DFT results

TaNbCN (space group R3m) by rSCAN -> DOS within ~0.2 eV of E<sub>F</sub> 0.274 states/eV per atom, mean Fermi velocity ⟨v<sub>F</sub>⟩ 8.228 10⁵ m/s
C54 titanium disilicide (space group Fddd, no. 70) by revPBE -> DOS within ~0.2 eV of E<sub>F</sub> 0.376 states/eV per atom
TlGaSeTe (space group P4mm, no. 99), 8 GPa by DFT-LDA -> DOS within ~0.2 eV of E<sub>F</sub> 0.391 states/eV per atom, mean Fermi velocity ⟨v<sub>F</sub>⟩ 8.753 10⁵ m/s
HfW<sub>2</sub>Ge<sub>3</sub>Si<sub>3</sub> (space group I4mm, no. 107), at the lattice parameters of VW<sub>2</sub>Ge<sub>3</sub>Si<sub>3</sub> by r2SCAN meta-GGA -> DOS within ~0.2 eV of E<sub>F</sub> 0.180 states/eV per atom
AgCuSn (space group I4mm) by MS2 -> DOS within ~0.2 eV of E<sub>F</sub> 0.280 states/eV per atom, mean Fermi velocity ⟨v<sub>F</sub>⟩ 10.59 10⁵ m/s
MnFe3 (space group Pmm2), -1.6% biaxial strain in the (010) plane by r2SCAN meta-GGA -> DOS within ~0.2 eV of E<sub>F</sub> 1.075 states/eV per atom, mean Fermi velocity ⟨v<sub>F</sub>⟩ 3.192 10⁵ m/s, strain energy E<sub>s</sub> 12.03 meV per atom, average in-plane stress (σ<sub>xx</sub> + σ<sub>yy</sub>)/2 (tensile > 0) -12.22 GPa
Ti<sub>3</sub>NiSi<sub>4</sub> (space group Pm, no. 6) by RPBE -> DOS within ~0.2 eV of E<sub>F</sub> 0.597 states/eV per atom
ScPdSn (space group F-43m, no. 216), at the lattice parameters of ThPdSn by DFT (PBEsol) -> DOS within ~0.2 eV of E<sub>F</sub> 1.047 states/eV per atom, mean Fermi velocity ⟨v<sub>F</sub>⟩ 3.096 10⁵ m/s
Ni<sub>2</sub>BiSb (space group P-6m2, no. 187), at the lattice parameters of Pd<sub>2</sub>BiSb by DFT (PBE) -> DOS within ~0.2 eV of E<sub>F</sub> 0.781 states/eV per atom, mean Fermi velocity ⟨v<sub>F</sub>⟩ 4.930 10⁵ m/s
TaWS<sub>8</sub> (space group P422, no. 89) by DFT-LDA -> DOS within ~0.2 eV of E<sub>F</sub> 0.231 states/eV per atom
AgPd<sub>2</sub>AuIn<sub>2</sub> (space group P3m1, no. 156), (11-20) biaxial strain, ε<sub>∥</sub> = +1.6%, ε<sub>⊥</sub> = 0 by DFT (PBEsol) -> DOS within ~0.2 eV of E<sub>F</sub> 0.397 states/eV per atom, strain energy E<sub>s</sub> 7.767 meV per atom, average in-plane stress (σ<sub>xx</sub> + σ<sub>yy</sub>)/2 (tensile > 0) 4.315 GPa
PtSe, two-dimensional structure by DFT-LDA -> DOS within ~0.2 eV of E<sub>F</sub> 0.620 states/eV per atom
CsGaSeTe (space group Pmm2, no. 25), at the lattice parameters of CsScSeTe by DFT-LDA -> DOS within ~0.2 eV of E<sub>F</sub> 0.290 states/eV per atom, mean Fermi velocity ⟨v<sub>F</sub>⟩ 2.519 10⁵ m/s
BaAlSi (space group P-6m2) by DFT (PBEsol) -> DOS within ~0.2 eV of E<sub>F</sub> 0.569 states/eV per atom, mean Fermi velocity ⟨v<sub>F</sub>⟩ 4.271 10⁵ m/s
Ge2Si (space group I4/mmm) by DFT (PBEsol) -> DOS within ~0.2 eV of E<sub>F</sub> 0.428 states/eV per atom, mean Fermi velocity ⟨v<sub>F</sub>⟩ 12.04 10⁵ m/s, total-energy difference E − E_Imm2 317.6 meV per atom
HfTiN (space group Pmn2<sub>1</sub>, no. 31) by DFT (PBE) -> DOS within ~0.2 eV of E<sub>F</sub> 0.472 states/eV per atom
hcp iridium by r2SCAN+rVV10 -> DOS within ~0.2 eV of E<sub>F</sub> 1.153 states/eV per atom, total energy with respect to the face-centered cubic phase 94.04 meV per atom
Ir2NiSi6 (space group Immm) by DFT-LDA -> DOS within ~0.2 eV of E<sub>F</sub> 0.251 states/eV per atom
MoAlN<sub>2</sub> (space group P4/mmm, no. 123), at the lattice parameters of MoVN<sub>2</sub> by r2SCAN+rVV10 (remark: doubtful) -> DOS within ~0.2 eV of E<sub>F</sub> 0.495 states/eV per atom
FeCoSi<sub>4</sub> (space group R-3m, no. 166), -2.4% (0001) biaxial strain by DFT (PBEsol) -> DOS within ~0.2 eV of E<sub>F</sub> 0.586 states/eV per atom, average in-plane stress (σ<sub>xx</sub> + σ<sub>yy</sub>)/2 (tensile > 0) -5.704 GPa
WVO4 (space group Cmmm), -1% biaxial strain in the (001) plane by DFT-LDA -> DOS within ~0.2 eV of E<sub>F</sub> 0.560 states/eV per atom, strain energy E<sub>s</sub> 3.748 meV per atom, average in-plane stress (σ<sub>xx</sub> + σ<sub>yy</sub>)/2 (tensile > 0) -5.697 GPa
SnPb<sub>2</sub>SiGe<sub>4</sub> (space group Amm2, no. 38) by r2SCAN meta-GGA (remark: doubtful: the average over energy may be far from the value at the Fermi level itself, and can even change the other way) -> DOS within ~0.2 eV of E<sub>F</sub> 0.069 states/eV per atom
HfZr3N4 (space group Cmmm), +3.38% shear strain between [100] and [001] by DFT-LDA -> DOS within ~0.2 eV of E<sub>F</sub> 0.338 states/eV per atom
TaWS<sub>3</sub>Se (space group P3m1, no. 156) by PBE+D3(BJ) -> DOS within ~0.2 eV of E<sub>F</sub> 0.425 states/eV per atom
Ag<sub>3</sub>Cd (space group P6<sub>3</sub>/mmc, no. 194), -1% [11-20] uniaxial strain by DFT (PBE) -> DOS within ~0.2 eV of E<sub>F</sub> 0.224 states/eV per atom
HfRuMoN3 (space group I4mm) by PBE+SOC -> DOS within ~0.2 eV of E<sub>F</sub> 0.734 states/eV per atom
LaCrGe<sub>3</sub> (space group P6<sub>3</sub>/mmc, no. 194), -3% [11-20] uniaxial strain by vdW-DF-cx -> DOS within ~0.2 eV of E<sub>F</sub> 0.403 states/eV per atom, degree of spin polarisation around E<sub>F</sub> -39.53 %, maximum spin magnetic moment on a single atom 1.518 μB; vs experiment: unstrained LaCrGe3 (hexagonal BaNiO3-type, P63/mmc): ordered moment 1.25 μB (for Cr)
Cu3Au-type ZrIr<sub>3</sub> by SCAN -> DOS within ~0.2 eV of E<sub>F</sub> 0.615 states/eV per atom, mean Fermi velocity ⟨v<sub>F</sub>⟩ 5.444 10⁵ m/s
TaTiS2Te2 (space group P-6m2) by PBE+D3(BJ) -> DOS within ~0.2 eV of E<sub>F</sub> 0.836 states/eV per atom
titanium monosilicide (TiSi) (space group Cmmm, no. 65), +1% (100) biaxial strain by vdW-DF2 -> DOS within ~0.2 eV of E<sub>F</sub> 0.650 states/eV per atom, strain energy E<sub>s</sub> 1.649 meV per atom, average in-plane stress (σ<sub>xx</sub> + σ<sub>yy</sub>)/2 (tensile > 0) 1.519 GPa
ZrTaNb<sub>2</sub>N<sub>4</sub> (space group P3m1, no. 156), -1.2% (0001) biaxial strain by DFT (PBE) -> DOS within ~0.2 eV of E<sub>F</sub> 0.198 states/eV per atom
Ru<sub>3</sub>Pt (space group P-6m2, no. 187), -1.5% (0001) biaxial strain by TPSS -> DOS within ~0.2 eV of E<sub>F</sub> 1.026 states/eV per atom